DFT results

compound, symmetry, system, theory, remark, result, experiment
Al3PdZr3Ge2, "P-62m, hexagonal", -, r2SCAN, -, formation enthalpy -0.7 eV per atom, -
Ti2RhPtGa2, P-6m2, +0.8% biaxial strain in the (0001) plane, SevenNet-l3i5 (machine-learned potential), -, mean atomic volume 15 Å³/atom, -
SnAg5, "R32, rhombohedral", +2.4% biaxial strain in the (10-10) plane, PBEsol, without LO-TO splitting, highest phonon wavenumber at q = 0 (without LO–TO splitting) 149 1/cm, -
Ga2PdRh3, "P2/m, monoclinic", -, HSE06, -, mean atomic volume 14 Å³/atom, -
NbMoRuC, P-6m2, -, r2SCAN, -, theoretical band gap E_g 0.0 eV, -
Al3CuP2Se2, "P-4m2, tetragonal", "+2% biaxial strain in the (001) plane, other dimensions held", PBEsol, doubtful, mean high-frequency relative permittivity 8.422; polarization-averaged long-wavelength refractive index 2.902, -
In5PtCa, "P4/mmm, tetragonal", -, optPBE-vdW, -, mean atomic volume 25 Å³/atom, -
ordered Ga0.5Al0.5N, "Cm, monoclinic", "+2.25% uniaxial strain along [100], other dimensions held", DD-r2SCANH, -, theoretical E_g^dir 4.794 eV, -
LuZrCu2Ga2, P-6m2, -, r2SCAN+D3(BJ)+SOC, -, DOS near E_F (about ±0.2 eV) 0.680 states/eV per atom, -
RbNaIn2Br4, P2/m, -, PBEsol, -, conduction-band effective mass 0.38 m_e, -
ZrSi5N8, R-3m, on the lattice of ZrGe5N8, DD-RSH-CAM, -, theoretical E_g^dir 2.520 eV, -
Ru2VSi, "Fm-3m, cubic", at 5 GPa, HSE06, not the ground state, mean atomic volume 12 Å³/atom, -
GaRuSc, "Cmcm, orthorhombic", -, MACE-MPA-0 (machine-learned potential), without LO-TO splitting, highest phonon wavenumber at q = 0 (without LO–TO splitting) 254 1/cm, -
TiAg2CaS4, "I-4, tetragonal", -, RS-DDH+SOC, -, theoretical E_g^dir 2.927 eV, -
LiNi2Si, Fm-3m, -, HSE06, -, theoretical band gap E_g 0.0 eV, -
NiTi2, "I4/mmm, tetragonal", +2.4% biaxial strain in the (001) plane, LDA, -, mean atomic volume 14 Å³/atom, unstrained NiTi2 (Fd-3m): volume 14.94 Å³/atom (diffraction)
Cu3Fe2, "I4/mmm, tetragonal", -, MACE-MPA-0 (machine-learned potential), -, mean atomic volume 12 Å³/atom, -
TiSiC2, "P63mc, hexagonal", -, PBEsol, -, bulk modulus B_0 187 GPa, -
ZnCd4S2Se3, R3m, -, PET-MAD-S 1.6 (machine-learned potential), -, shear modulus (VRH average) 16.92 GPa; Young's modulus E in the Hill approximation 45.93 GPa; C11 77.51 GPa; C12 40.86 GPa; C13 37.96 GPa; C33 96.31 GPa, -
Al2ZrSr2BaO9, "P-3m1, trigonal", "+1% biaxial strain in the (0001) plane, other dimensions held", r2SCAN, without LO-TO splitting, highest phonon wavenumber at q = 0 (without LO–TO splitting) 753 1/cm, -
BiAgBaS3, "P21/m, monoclinic", -, PBEsol, -, conduction-band effective mass 0.37 m_e, -
Al5TiRh4, "P4/mmm, tetragonal", -, HSE06, -, theoretical band gap E_g 0.0 eV, -
VCdAg2Te4, "I-42m, tetragonal", -, HSE06, -, mean atomic volume 32 Å³/atom, -
TiNb2C2, R-3m, -, PBEsol, -, C33 459.8 GPa; C44 112.4 GPa; isotropically averaged Drude plasma energy 2.935 eV; in-plane Drude plasma frequency 2.991 eV; ω_p ∥ c 2.820 eV; direction-averaged ρλ 25.22 10⁻¹⁶ Ω m², -